DFT results

| compound | symmetry | case | method | remark | result | lab value |
|---|---|---|---|---|---|---|
| cubic SrNbO3 | - | -1.5% uniaxial strain along [110] | DFT-LDA | - | electronic DOS in a window of about ±0.2 eV centered on the Fermi energy 0.225 states/eV per atom; E(ε) − E(0) 1.685 meV per atom; uniaxial stress σ (positive in tension) -2.950 GPa | - |
| NaLiNb2O6 | R3 | -1% uniaxial strain along [0001] | GGA-PBEsol | - | avg. transverse strain εT 0.259 % | - |
| La2TiMnO6 | P4/mmm, #123 | - | r²SCAN | - | electronic DOS in a window of about ±0.2 eV centered on the Fermi energy 0.296 states/eV per atom; spin polarization around the Fermi energy -23.39 %; largest single-site spin moment (m_max) 3.799 Bohr magnetons | - |
| Zn4SSe3 | Pm | - | SevenNet-0 (machine-learned potential) | - | cell volume per atom 22.8 Å³/atom | - |
| ordered Ge0.25Si0.75 | P3m1, #156 | -1.2% biaxial strain in the (0001) plane | PBE0 | - | calculated direct band gap 2.266 eV | - |
| bcc Ag | - | - | GFN1-xTB (tight binding) | - | cell volume per atom 19.1 Å³/atom | Ag (Fm-3m): volume 17.06 Å³/atom (diffraction) |
| Cs2TaBiS6 | Fm-3m, #225 | on the lattice of Cs2TaNbS6 | GGA-PBE | - | electronic DOS in a window of about ±0.2 eV centered on the Fermi energy 0.770 states/eV per atom | - |
| orthorhombic FeS2 | - | +0.8% uniaxial strain along [001] | GGA-PBE | - | E(ε) − E(0) 0.715 meV per atom; uniaxial stress σ (positive in tension) 2.117 GPa | - |
| RuCoIrSi6 | I4mm, #107 | - | PET-OMat-S (machine-learned potential) | without LO-TO splitting | top zone-centre optical mode 343 cm^-1 | - |
| Ni2AuAg | Pmm2 | -1% uniaxial strain along [100] | GGA-PBEsol | - | electronic DOS in a window of about ±0.2 eV centered on the Fermi energy 1.170 states/eV per atom; average Fermi velocity 2.368 10⁵ m/s; spin polarization around the Fermi energy -59.70 %; largest single-site spin moment (m_max) 0.352 Bohr magnetons; E(ε) − E(0) 0.769 meV per atom; uniaxial stress σ (positive in tension) -1.688 GPa | - |
| ordered WGe0.8Si1.2 | Cm, #8 | - | GGA-PBEsol | - | minimum first-shell coordination distance d_min of Ge 2.608 angstrom; longest Ge–X distance (X = first-shell neighbor) 2.761 angstrom | - |
| In3GaAl2N6 | Cm, #8 | +2.4% biaxial strain in the (001) plane | r²SCAN | - | me* 0.15 mₑ | - |
| β-Zn2V2O7 | C2/m | -2.4% uniaxial strain along [100] | r²SCAN | - | me* 1.46 mₑ | - |
| TlRbAu2O4 | Amm2, #38 | - | MACE-MPA-0+D3(BJ) (machine-learned potential) | doubtful: it relaxed to a cell whose proportions differ from the given one's by over 8% | K0 35 GPa | - |
| ZrWMo2N4 | P2/m, #10 | - | GGA-PBEsol | - | minimum first-shell coordination distance d_min of N 2.133 angstrom; longest N–X distance (X = first-shell neighbor) 2.255 angstrom | - |
| bcc Fe | - | at 2 GPa | MACE-MPA-0 (machine-learned potential) | - | K0 205 GPa | Fe (α, Im-3m) at ambient pressure: bulk modulus 168 GPa (300 K) |